Computed values

compound & space group & system & method & result & expt. \\
\hline
LiAg3 & P63/mmc & +3% biaxial strain in the (0001) plane & LDA (VWN) & DOS at EF 0.303 states/eV per atom & - \\
rock salt CaO & - & - & HSE06@PBE & theoretical lowest direct bandgap 6.031 eV & smallest direct gap 7.08 eV (assigned to Γ though others put the least direct gap at X, at an unstated temperature) \\
Sn6GeSi9 & R3m & -0.5% uniaxial strain along [11-20] & GFN1-xTB (tight binding) & mean atomic volume 26.0 Å³ per atom & - \\
Co2Al5 & P6_3/mmc & - & GGA-PBEsol & mean atomic volume 13.5 Å³ per atom & volume 13.67 Å³/atom (diffraction) \\
Zn2SSe & Pmn21 & - & vdW-DF-cx & mean atomic volume 21.7 Å³ per atom & - \\
InAlSb2 & P3m1 & +2% uniaxial strain along [11-20] & GGA-PBEsol & mean atomic volume 32.1 Å³ per atom & - \\
CrN & P-6m2 & - & GGA-PBE & cell length a 2.681 Å; c 2.596 Å; theoretical density 6.784 g/cc; average nearest-neighbour interatomic distance 2.020 Å; shortest N–neighbor distance in the first coordination shell 2.020 Å; longest N–neighbour distance in the first coordination sphere 2.020 Å & CrN (fcc, Fm-3m): density 6.14 g/cm³ \\
V & Im-3m & - & SCAN & mean atomic volume 13.3 Å³ per atom & volume 13.85 Å³/atom (diffraction) \\